Calculated properties

Q: What does r2SCAN meta-GGA give for AlSbTe (Pnma)?
A: The volume is 32.1 Å³ per atom.

Task: estimate the r2SCAN meta-GGA result for Li$_{4}$MgP$_{2}$ (Pmm2).
Answer: volume 15.4 Å³ per atom

Q: What does GGA-PBEsol give for MgAl$_{2}$Ge$_{3}$ (P2/m)?
A: The volume is 17.7 Å³ per atom.

Task: estimate the r2SCAN meta-GGA result for CsLuS2 (P-3m1).
Answer: volume 28.0 Å³ per atom

Q: What does r2SCAN+rVV10 give for RbClF2 (R-3m)?
A: The volume is 24.9 Å³ per atom.

Task: estimate the r2SCAN meta-GGA result for Li$_{2}$Al$_{3}$Si (P$\bar{4}$m2).
Answer: volume 18.6 Å³ per atom

Task: estimate the r2SCAN meta-GGA result for SrP$_{3}$ (C2/m).
Answer: volume 22.4 Å³ per atom

Q: What does r2SCAN meta-GGA give for Ba$_{3}$Pd$_{2}$Bi$_{2}$S (R$\bar{3}$m)?
A: The volume is 32.3 Å³ per atom.

Task: estimate the r2SCAN+rVV10 result for NaHfSe2 (P63/mmc).
Answer: volume 21.7 Å³ per atom

Task: estimate the r2SCAN+rVV10 result for Ni$_{3}$In$_{2}$Se$_{2}$ shandite.
Answer: volume 16.8 Å³ per atom

Task: estimate the r2SCAN meta-GGA result for Ra2ZrSe4 (I4/mmm).
Answer: volume 32.9 Å³ per atom

Task: estimate the r2SCAN+rVV10 result for CsBaAs (F$\bar{4}$3m).
Answer: volume 43.7 Å³ per atom

Q: What does r2SCAN+rVV10 give for MoPo$_{2}$Te$_{2}$ (P$\bar{6}$m2)?
A: The volume is 29.6 Å³ per atom.

Task: estimate the r2SCAN meta-GGA result for VReRhGa (F-43m).
Answer: volume 13.7 Å³ per atom

Task: estimate the vdW-DF3-opt2 result for distorted 1T-niobium ditelluride.
Answer: volume 26.0 Å³ per atom
As measured, NbTe2 (C2/m) has a volume of 26.20 Å³/atom (diffraction).

Task: estimate the r2SCAN meta-GGA result for CaSnN2 (Pna21).
Answer: volume 16.5 Å³ per atom

Q: What does r2SCAN meta-GGA give for rock-salt NbC (Fm-3m)?
A: The volume is 11.3 Å³ per atom.
When it is measured, the volume is 11.16 Å³/atom (diffraction).

Task: estimate the r2SCAN meta-GGA result for Ag$_{2}$ZnTeI$_{2}$ (P3m1).
Answer: volume 32.7 Å³ per atom

Task: estimate the r2SCAN meta-GGA result for SrSi$_{6}$N$_{8}$ (Imm2).
Answer: volume 11.7 Å³ per atom
When it is measured, the volume is 11.64 Å³/atom (diffraction).

Task: estimate the PBE0 result for lithium tetrafluoroaluminate (Cccm).
Answer: volume 12.0 Å³ per atom

Q: What does r2SCAN+rVV10 give for Sn4As3I (Pm-3m)?
A: The volume is 26.6 Å³ per atom.

Q: What does r2SCAN meta-GGA give for Ti$_{4}$CO$_{2}$N (R$\bar{3}$m)?
A: The volume is 9.8 Å³ per atom.

Task: estimate the HSE06 hybrid DFT result for Li$_{3}$Sc$_{6}$Pt$_{4}$Sb$_{7}$ (R3).
Answer: volume 21.8 Å³ per atom

Q: What does r2SCAN meta-GGA give for KCu$_{8}$Se$_{2}$ (Cmmm)?
A: The volume is 15.7 Å³ per atom.